First-principles data

Within BEEF-vdW, Fe₄Pd₄Pt₅ (space group I4/m) is found to have a magnetic moment per atom of 1.19 μB per atom. Within LDA (VWN), Cs₄Mg₂SnSi (space group Amm2) (remark: doubtful: the gap is so narrow that the bands may be crossed or inverted) is found to have a calculated Eg of 0.14 eV. Mn₂Co₃Au₃ (space group Pmmm) (constrained to the Mn₂Pd₃Au₃ lattice) was studied in LDA, where its magnetic moment per atom equals 1.51 μB per atom. Within r2SCAN, RbCuWO4 (space group I-4) (-1.5% biaxial strain in the (001) plane) is found to have a calculated Eg of 1.86 eV. Within rVV10, CSe₂ (space group P4₂/mnm) ([110]–[001] shear strain: +1.5%) (remark: doubtful) is found to have an electron effective mass of 0.82 m₀. Within PBEsol, MnGaSn (space group I4/mmm) (magnetic ordering: ferromagnetic) is found to have a magnetic moment per atom of 0.71 μB per atom. Within PBEsol, Ag₄CuCl₅ (space group R3m) (biaxially strained by +2.4% in the (0001) plane) (remark: doubtful: the gap is so narrow that the bands may be inverted) is found to have an electron effective mass of 0.22 m₀. Within HSE06, Rb4NaLiB2P4 (space group Cm) is found to have a photon energy at which the absorption coefficient reaches 10 μm⁻¹ of 2.907 eV, a R(589 nm) of 17.60 %, a n(589 nm) of 2.445, an absorption index k at 589 nm of 0.000, a n(193 nm) of 1.622 and an absorption index k at 193 nm of 1.119. Within SOGGA, K₄InBrCl₄ (space group Cm) ((001) biaxial strain, ε∥ = +2.4%, ε⊥ = 0) is found to have a mh* (harmonic average over directions) of 1.052 m₀. Ru₂Rh₃Ag₃ (space group Pmm2) was studied in PBEsol, where its D(E) averaged from about 0.2 eV below to about 0.2 eV above EF equals 1.498 states/eV per atom, its near-EF spin polarization equals -1.46 % and its max. atomic spin moment ms equals 0.257 μ_B. Within LDA, SrWPO₂ (space group P4/mmm) (under an applied pressure of 4 GPa) is found to have a D(E) averaged from about 0.2 eV below to about 0.2 eV above EF of 0.254 states/eV per atom. Within SevenNet-0 (machine-learned potential), Y₃CoZn₂ (space group P4/mmm) (under an applied pressure of 1 GPa) is found to have a volume per atom of 21.2 Å3/atom. Within PET-OMat-S (machine-learned potential), Cs₂SrClI₃ (space group Immm) (remark: without LO-TO splitting) is found to have a maximum zone-center phonon frequency (no LO-TO splitting) of 222 cm⁻¹. CoPt2Cu3 (space group Pmmm) (+1.5% biaxial strain in the (001) plane) was studied in LDA, where its mean biaxial stress (tension positive) equals 5.295 GPa. Within B3LYP, MgHg₂Be₂S₅ (space group I4̄m2) is found to have a calculated Eg of 2.71 eV. WPSe₅ (space group C2/c) was studied in r2SCAN, where its D(E) averaged from about 0.4 eV below to about 0.4 eV above EF equals 0.411 states/eV per atom. Within RPA@PBEsol, W2B3 (space group Cmcm) (remark: doubtful: it includes the strain energy of another functional's geometry) is found to have a formation enthalpy of -0.19 eV per atom. Ag₅Cu₂Au (space group Pm) was studied in EAM (force field) (remark: doubtful: it relaxed to a cell whose proportions differ from the given one's by over 8%), where its ΔE vs. Pmm2 order equals 6.636 meV atom⁻¹. Within vdW-DF-cx, Sc₂FeAl₄Sn₂ (space group I4/mmm) is found to have a formation enthalpy of -0.50 eV per atom. Within RPA@r2SCAN, ScPd₂Cd (space group Fm3̄m) is found to have a formation enthalpy of -0.75 eV per atom. NbMn₃Ga₂C₂ (space group P3m1) (magnetic ordering: ferromagnetic) was studied in PBEsol, where its D(E) averaged from about 0.4 eV below to about 0.4 eV above EF equals 0.625 states/eV per atom, its near-EF spin polarization equals -11.70 % and its max. atomic spin moment ms equals 2.133 μ_B. Within r2SCAN, InGa₃AlSb₅ (space group Cm) (under uniaxial strain of +1.5% in the [11̄00] direction) is found to have a volume per atom of 30.5 Å3/atom. MgAg₅ (space group P6̄2m) was studied in PBEsol, where its volume per atom equals 16.8 Å3/atom. C₆H₁₀Cl₄N₄Sn (space group P1̄) (under an applied pressure of 2 GPa) was studied in r2SCAN+D3(BJ), where its volume per atom equals 11.9 Å3/atom. Within SevenNet-l3i5 (machine-learned potential), Ni3Sn4 (space group C2/m) (-2.4% uniaxial strain along [100]) is found to have a ΔE vs. the undeformed cell of 2.563 meV atom⁻¹ and a uniaxial stress σ (positive in tension) of -1.888 GPa. Zr2InN (space group R3m) was studied in SG4, where its volume per atom equals 17.1 Å3/atom. Pt₇Ni₃ (space group C2/m) (AFM, alternating (010) planes) was studied in PBEsol, where its D(E) averaged from about 0.4 eV below to about 0.4 eV above EF equals 1.611 states/eV per atom, its max. atomic spin moment ms equals 0.552 μ_B and its total energy minus that of the run with ferromagnetic starting moments equals 13.12 meV per Ni atom. Within MS0, Sc3GeN2 (space group P63/mmc) (at 6 GPa) is found to have a D(E) averaged from about 0.4 eV below to about 0.4 eV above EF of 0.188 states/eV per atom. Within MACE-MPA-0 (machine-learned potential), RhNiCu3Al5 (space group P4mm) is found to have a wavenumber of the lowest-lying optical phonon at the Brillouin zone centre (negative if imaginary) of 73.68 cm⁻¹. Ta₂Pd (space group I4/mcm) (constrained to the Ta₂Ni lattice) was studied in HSE06, where its calculated Eg equals 0.00 eV. Within LDA, C₇H₇IN₂Se (space group P1̄) (under an applied pressure of 2 GPa) is found to have a calculated minimum vertical band gap of 2.580 eV. CaB₂F₈ (space group P3̄m1) (biaxially strained by -0.8% in the (0001) plane) was studied in rev-vdW-DF2, where its volume per atom equals 12.4 Å3/atom. Experimentally, unstrained CaB2F8 (Pbca) has a volume of 12.56 Å³/atom (diffraction).